DFT results

According to DFT (r2SCAN), a freestanding sheet of ordered InTe₀.₅S₀.₅ (remark: doubtful) has an E_vac − E_CBM of 4.02 eV.

At the DFT (LDA) level, the (010) PZT 50/50 surface (Amm2) (t_film = 8.0 Å) shows an E_vac − E_CBM of 3.16 eV.

At the HSE06@PBE level, the (010) ordered Hf₀.₅Zr₀.₅O₂ surface (Pmmn) (t_film = 7.2 Å) shows an E_vac − E_CBM of 1.70 eV.

At the PBE+D3 level, a freestanding sheet of ordered In₀.₅Ga₀.₅S (P3̄m1) (2 monolayers) shows an E_vac − E_CBM of 4.63 eV.

According to HSE06@PBE, a (010) film of GaAl2As3 (about 12 Å thick ({110} on the underlying cubic axes)) has an E_vac − E_CBM of 3.84 eV.

According to DFT (LDA), the (101̄0) wurtzite gallium(III) phosphide surface (P6₃mc) (t_film = 13.2 Å) has an E_vac − E_CBM of 4.18 eV. Experiment gives GaP (cubic, F-43m) an electron affinity of 3.8 eV.

According to DFT (r2SCAN), the (110) facet of thallium arsenide TlAs (F4̄3m) (t_film = 6.7 Å) has an E_vac − E_CBM of 4.46 eV.

At the PBE+D3(BJ) level, a (112̄0) surface slab of AlBN₂ (about 7 Å thick, with antimony in place of the outermost nitrogen) shows an E_vac − E_CBM of 3.87 eV.

According to DFT (LDA), a freestanding sheet of ordered GaTe₀.₅Se₀.₅ (remark: doubtful) has an E_vac − E_CBM of 3.91 eV.

According to DFT-PBEsol, a sheet of HAlO2 has an E_vac − E_CBM of 1.39 eV.

According to HSE06@PBE, a freestanding sheet of alpha-germanium monoselenide (2 monolayers) has an E_vac − E_CBM of 3.35 eV. Experimentally, GeSe (Pnma) has an electron affinity of 4.27 eV (ionisation energy less the band gap).

According to AM05, a neutral Se-on-S antisite in a sheet of ordered GaSe₀.₅S₀.₅ (48-atom supercell) has an E_vac − E_CBM of 3.49 eV.